DFT results

Crystal & Space group & Case & measured & Functional & Result \\
\hline
C8H16N2O8S2 & No. 2 & -1% uniaxial strain along [001] & C8H16N2O8S2 (P-1): a = 5.254, b = 6.59, c = 10.342 Å (single crystal, 125 K, single-crystal X-ray diffraction, on the paper's own axes) & HSE06+D3 & cell length a 5.257 Å; unit-cell parameter b 6.549 Å; c-axis lattice parameter 10.32 Å; density 1.700 g cm⁻³; average distance from each atom to its closest neighbor 1.141 Å; shortest bond length from S to its first coordination sphere 1.336 Å \\
Ni2ZrTi & No. 12 & at 5 GPa & - & r²SCAN & cell length a 9.603 Å; unit-cell parameter b 3.080 Å; c-axis lattice parameter 7.914 Å; density 7.278 g cm⁻³; average distance from each atom to its closest neighbor 2.511 Å; shortest bond length from Zr to its first coordination sphere 2.580 Å \\
In5GaNAs5 & No. 8 & at 4 GPa & - & r²SCAN & cell length a 20.99 Å; unit-cell parameter b 4.057 Å; c-axis lattice parameter 7.090 Å; density 6.031 g cm⁻³; average distance from each atom to its closest neighbor 2.385 Å; shortest bond length from In to its first coordination sphere 2.202 Å \\
AgSO4 & I-4 & - & - & r²SCAN & cell length a 5.894 Å; c-axis lattice parameter 4.631 Å; density 4.209 g cm⁻³; average distance from each atom to its closest neighbor 1.596 Å \\
Ta2Sn3S2Se8 & P3m1 & - & - & r2SCAN+rVV10 & cell length a 3.673 Å; c-axis lattice parameter 30.99 Å; density 6.485 g cm⁻³; average distance from each atom to its closest neighbor 2.630 Å \\
Ce2HfO6 & No. 164 & -2% uniaxial strain along [0001] & - & r²SCAN & cell length a 3.794 Å; c-axis lattice parameter 8.933 Å; density 8.271 g cm⁻³; average distance from each atom to its closest neighbor 2.229 Å; shortest bond length from O to its first coordination sphere 2.090 Å; distance from O to its farthest first-shell neighbor 2.706 Å \\
Ta2N & P-31m & -0.75% biaxial strain in the (0001) plane & unstrained Ta2N (P63/mmc): density 15.6 g/cm³ (300 K, bulk material); unstrained Ta2N (β, P-31m): a = 5.285, c = 4.919 Å & r²SCAN & cell length a 5.250 Å; c-axis lattice parameter 4.966 Å; density 15.80 g cm⁻³; average distance from each atom to its closest neighbor 2.141 Å; shortest bond length from N to its first coordination sphere 2.137 Å; distance from N to its farthest first-shell neighbor 2.155 Å \\
Y3ScO6 & No. 146 & -0.8% uniaxial strain along [0001] & - & HSE & cell length a 5.668 Å; c-axis lattice parameter 14.68 Å; density 4.971 g cm⁻³; average distance from each atom to its closest neighbor 2.161 Å; shortest bond length from Sc to its first coordination sphere 2.099 Å; distance from Sc to its farthest first-shell neighbor 2.186 Å \\
ScHfIrCo & No. 216 & - & - & GGA-PBEsol & cell length a 6.336 Å; density 12.39 g cm⁻³; average distance from each atom to its closest neighbor 2.744 Å; shortest bond length from Co to its first coordination sphere 2.744 Å; distance from Co to its farthest first-shell neighbor 2.744 Å \\
PdIn & No. 221 & -1.5% biaxial strain in the (111) plane & unstrained PdIn (B2, Pm-3m): a = 3.249 Å & r²SCAN & cell length a 3.255 Å; density 10.66 g cm⁻³; average distance from each atom to its closest neighbor 2.800 Å; shortest bond length from In to its first coordination sphere 2.800 Å; distance from In to its farthest first-shell neighbor 2.874 Å; ε_⊥ (normal to the (111) plane) 1.439 % \\
Mg2SnCdSe4 & C2/m & +0.75% biaxial strain in the (010) plane & - & HSE & cell length a 13.49 Å; unit-cell parameter b 3.982 Å; c-axis lattice parameter 6.959 Å; density 5.371 g cm⁻³; average distance from each atom to its closest neighbor 2.790 Å; shortest bond length from Se to its first coordination sphere 2.743 Å \\
BaIrPb & No. 129 & at 2 GPa & - & r²SCAN & cell length a 4.626 Å; c-axis lattice parameter 7.905 Å; density 10.54 g cm⁻³; average distance from each atom to its closest neighbor 2.969 Å; shortest bond length from Pb to its first coordination sphere 2.764 Å; distance from Pb to its farthest first-shell neighbor 2.764 Å \\